DFT results

formula	symmetry	case	theory	remark	result	lab value
K2CaPbBr6	Fm-3m	-	SCAN	-	threshold energy for strong absorption (10 per micrometer) 4.382 eV; R at 589 nm 9.464 %; n at 589 nm 1.889; imaginary refractive index (589 nm) 0.000; n at 193 nm 1.595; imaginary refractive index (193 nm) 1.363	-
BaHfV2O8	P-3m1	-	SCAN	-	electron effective mass m* 1.18 mₑ	-
Ca1 Pb2 Se4 Sr1	Imma, no. 74	-	DFT-HSE06	-	computed Eg 2.50 eV	-
HfSiO4	I41/amd	+1% biaxial strain in the (001) plane	DFT-PBEsol	-	cell volume per atom 10.9 Å³ per atom	unstrained HfSiO4 (I41/amd): volume 10.73 Å³/atom (diffraction)
Ti4Mg3	I4/mmm	-	DFT-PBEsol	-	formation enthalpy 0.03 eV atom⁻¹	-
Cr1 N4 Ti1 V2	Cmmm, no. 65	-	optB88-vdW	doubtful	computed Eg 0.00 eV	-
ZnSiO3	Ibam	+2% uniaxial strain along [001], other dimensions held	DFT-PBEsol	-	lowest zone-center optical phonon frequency (negative if imaginary) 37.27 cm-1; mean electronic dielectric constant ε∞ 2.749; polarization-averaged long-wavelength refractive index 1.658	unstrained ZnSiO3 (amorphous): refractive index 1.65 (at 589 nm)
Cd2BiPS6	Cmc21	-	AK13	-	computed Eg 1.85 eV	-